Simulation summary

Formula  Symmetry  Method  Remark  Net moment [μB/atom]  expt.
Rb₂Se  Pnma, No. 62  r²SCAN  -  0.0  -
N₂W  Fd-3m, No. 227  r2SCAN+rVV10  -  0.0  -
BIr₂Os₃  P-6m2, No. 187  r²SCAN  -  0.0  -
B₃₂CsLi₆Ti₁₂  P6/mmm, No. 191  r²SCAN  -  0.0  -
ScTaCN  P4/nmm  r²SCAN  -  0.0  -
C₆ScTa₅  C2/m, No. 12  r²SCAN  -  0.0  -
Ba6Ti4Nb4O19  Amm2  r²SCAN  -  0.0  -
BaCaMgO₆W  P1, No. 1  r²SCAN  -  0.0  -
CaB2O4  Pbcn  r2SCAN+rVV10  -  0.0  -
SrGeO2(OH)2  Fdd2  r²SCAN  -  0.0  -
Fe₃Sn  R-3m, No. 166  r²SCAN  -  2.0  Fe3Sn (P63/mmc): saturation moment per atom = 1.7 μB (single crystal, 2 K, SQUID magnetometry)
CrCu₃S₄  P-43m, No. 215  r²SCAN  -  0.1  -
C₅N₃Re₂Ta₃W₃  Pmm2, No. 25  r²SCAN  -  0.0  -
TlLa16Ir15O48  P-1  r2SCANh  -  0.0  -
AsNb  Pmmn, No. 59  r²SCAN  -  0.0  -
Pd2CuAg  Fm-3m  r²SCAN  -  0.0  -
LaNaSe₂  C2/m, No. 12  r²SCAN  -  0.0  -
C₃Nb₂Y  C2/m, No. 12  r²SCAN  -  0.0  -
Ba₂Cl₃KNi  P4/mmm, No. 123  r2SCAN+rVV10  -  0.0  -
Ca₄Cd₃Hf₈O₂₄Zn  Pmc2₁, No. 26  r²SCAN  -  0.0  -
FePt4Cd  P4/mmm  r²SCAN  the magnetic order is undecided  0.7  -
GaLiO₆Si₂ clinopyroxene  C2/c, No. 15  HSE  -  0.0  -
C₁₁Sc₄Ti₉  C2/m, No. 12  r²SCAN  the magnetic order is undecided  0.1  -
Pt3Au  R-3m  r²SCAN  -  0.0  -
MoNbNi₃Si  R3m, No. 160  r²SCAN  -  0.3  -
LiNa₂Sb  F-43m, No. 216  r2SCAN+rVV10  -  0.0  -
lithiowodginite (LiO₈Ta₃)  -  r²SCAN  -  0.0  -
Be₄PoTe₃  Pmn2₁, No. 31  r2SCAN+rVV10  -  0.0  -
GaPaSe₄  P4/nbm, No. 125  r²SCAN  -  0.0  -
Ge₁₁O₄₈RuSi₁₂  C2, No. 5  r²SCAN  -  0.0  -
CHf₃O₄  R-3m, No. 166  r²SCAN  -  0.0  -
TiV2O6  Cm  r2SCAN+U  -  0.0  -